* rhombohedral LaKSeTe (space group R3m): r2SCAN enthalpy of formation -1.93 eV atom⁻¹
* ZrCoNi (space group Cmcm): PBEsol lowest zone-center optical phonon frequency (negative if imaginary) 118.5 cm^-1
* Y3PdIn5 (space group P-62m), +1.5% uniaxial strain along [1-100], other dimensions held: HISS theoretical bandgap energy 0.00 eV
* rhombohedral Mn2Ni3 (space group R-3m), (10-10) plane strained biaxially by -3.6%, remaining dimensions unchanged: SOGGA11 degree of spin polarisation around E_F -18.10 %
* Co2Al5 (space group R-3m), no spin: PBEsol volume per atom 13.7 Å³/atom; vs measured: Co2Al5 (P63/mmc): volume 13.67 Å³/atom (diffraction)
* tetragonal Ni5Co2Sn (space group I4/mmm), at 2.5 GPa: PBEsol+DMFT maximum long-time d-shell magnetic moment in the paramagnetic phase 1.144 μ_B, maximum equal-time d-shell moment 1.708 μ_B, quasiparticle mass enhancement 2.470
* SrCaFeGeO6 (space group F-43m): CHGNet 0.3.0 (machine-learned potential) Hill-averaged shear modulus G_H 52.47 GPa, VRH Young's modulus 140.5 GPa, single-crystal elastic constant C11 203.2 GPa, single-crystal elastic constant C12 117.0 GPa, single-crystal elastic constant C44 59.83 GPa, Poisson's ratio ν_H in the Hill approximation 0.339
* rhombohedral Pb6Si3C (space group R3m): PBEsol volume per atom 29.4 Å³/atom
* orthorhombic Li2MgBr4 (space group Cmmm), -0.8% [010] uniaxial strain: HSE06 theoretical bandgap energy 5.84 eV
* Mn2Fe2Ni3 (space group R3m), at 15 GPa: PBEsol change in cell volume -5.757 %
* trigonal SrCaO2 (space group P-3m1): PBEsol bulk modulus B_0 99 GPa
* triclinic C6H22Cl4N2Sn (space group P-1): r2SCAN (remark: doubtful: it includes the strain energy of another functional's geometry) enthalpy of formation -0.40 eV atom⁻¹
* orthorhombic CdSn2ZnO4 (space group Imm2): RS-DDH theoretical E_g^dir 1.687 eV
* monoclinic InGaAl2BP5 (space group Cm): PBEsol enthalpy of formation -0.31 eV atom⁻¹
* monoclinic Rb2Pb3Te5 (space group C2/m): HISS electron band mass 0.23 m0
* monoclinic C32H22O2 (space group P2_1/c), at 2 GPa: SCC-DFTB+LJ (tight binding) theoretical bandgap energy 2.20 eV
* Nb4ReMo (space group Cmmm), at 6 GPa: r2SCAN average DOS within approximately ±0.2 eV of the Fermi level 0.545 states/eV per atom
* trigonal MgPbSnTe3 (space group P3m1): PBEsol bulk modulus B_0 47 GPa
* AsS2 (space group C2/m), +1% uniaxial strain along [010]: r2SCAN+D3(BJ) volume per atom 23.0 Å³/atom
* tetragonal V2RhCo (space group P4/mmm): optB88-vdW average DOS within approximately ±0.2 eV of the Fermi level 1.164 states/eV per atom, average electron speed at the Fermi level 3.159 10⁵ m/s
* Ge2S2TeSe (space group Pmc21): r2SCAN+D3(BJ) average DOS within approximately ±0.4 eV of the Fermi level 0.200 states/eV per atom
* rhombohedral Lu8O8H7F (space group R3m): HSE06 volume per atom 11.9 Å³/atom
* rhombohedral GdCuF6 (space group R-3m): SevenNet-0 (machine-learned potential) (remark: without LO-TO splitting) highest optical phonon frequency at Γ 566 cm^-1
* Sn3Ge12Pb (space group P3m1): LDA theoretical bandgap energy 0.00 eV